DFT results

LuScO2S (P4mm), on the lattice of LaScO2S; PBEsol (remark: without LO-TO splitting); top zone-centre optical mode 499 1/cm
chalcopyrite CuInSe₂, +0.8% uniaxial deformation along [110]; r2SCAN (remark: without LO-TO splitting); top zone-centre optical mode 209 1/cm [observed: unstrained CuInSe2 (I-42d): highest zone-centre phonon 212 cm⁻¹ (unpolarised far-infrared reflectivity)]
Cs₂Na₂HgAs₂ (R-3m); LDA (remark: without LO-TO splitting); top zone-centre optical mode 270 1/cm
delafossite ScCuO₂ (R-3m), ε_biax = +0.5% in the (11-20) plane; optB88-vdW (remark: without LO-TO splitting); top zone-centre optical mode 664 1/cm
PtPdAg₄ (Pmmm); SevenNet-0 (machine-learned potential) (remark: without LO-TO splitting); top zone-centre optical mode 169 1/cm
Ba₂Sb (I4/mmm), uniaxial strain ∥ [110]: -1.5%, transverse dimensions constant; PBEsol (remark: without LO-TO splitting); top zone-centre optical mode 108 1/cm
Ta₂Nb (I4/mmm); LDA (remark: without LO-TO splitting); top zone-centre optical mode 186 1/cm
Y₃SbSe₂ (Immm); r2SCAN (remark: without LO-TO splitting); top zone-centre optical mode 219 1/cm
AsPTe₃ (Cm); PET-OMat-S+D3(BJ) (machine-learned potential) (remark: without LO-TO splitting); top zone-centre optical mode 268 1/cm
VF₅ (Cc), external pressure of 1.5 GPa; MACE-MPA-0+D3(BJ) (machine-learned potential) (remark: without LO-TO splitting); top zone-centre optical mode 790 1/cm
15R-SiC, ε_biax = +0.8% in the (11-20) plane; Tersoff (force field) (remark: without LO-TO splitting); top zone-centre optical mode 985 1/cm [observed: unstrained SiC (15R, R3m): highest zone-centre phonon 965 cm⁻¹ (Raman)]
InSnSb (F-43m); PET-OMat-S (machine-learned potential) (remark: without LO-TO splitting); top zone-centre optical mode 97 1/cm